Calculated properties

- monoclinic Hf4NbS10 [C2/m]: rVV10 density of states within about 0.4 eV of the Fermi energy 0.288 states/eV per atom, G_Hill 26.53 GPa, polycrystalline Young's modulus (Hill) 65.48 GPa, ν_H 0.234
- In2Ga3Sb5 [I-4m2]: PET-MAD-S 1.6 (machine-learned potential) elastic stiffness c44 33.08 GPa, ν_H 0.262, calculated Vickers hardness (empirical relation) 3.861 GPa, v_L (polycrystal) 3.778 km s⁻¹, transverse sound velocity v_t of the polycrystalline aggregate 2.145 km s⁻¹, Θ_D (elastic) 225.3 K
- KNO2 [P21/c]: r²SCAN average volume per atom 17.6 A^3/atom [expt.: KNO2 (Cm): volume = 18.41 Å³/atom (diffraction)]
- orthorhombic ScGe3 [Cmcm], neutral vacant germanium site (site 3 of 3), 32-atom simulation cell, Sc-rich chemical potentials: r²SCAN+D3(BJ) (remark: doubtful: it includes the strain energy of another functional's geometry) E_f 0.86 eV
- monoclinic Ba2CaNbO6(010) surface [C2/m], 5.9 Å slab: LDA (remark: doubtful: it includes the strain energy of another functional's geometry) surface formation energy 1.13 J/m^2
- LaSbO4 [C2/c]: r²SCAN+D4 enthalpy of formation -2.59 eV atom⁻¹
- rhombohedral Zr3O2 [R-3c]: MACE-MPA-0 (machine-learned potential) average volume per atom 14.9 A^3/atom
- hexagonal Hf3V2Ge3 [P6_3/mcm]: HSE12s density of states within about 0.4 eV of the Fermi energy 0.409 states/eV per atom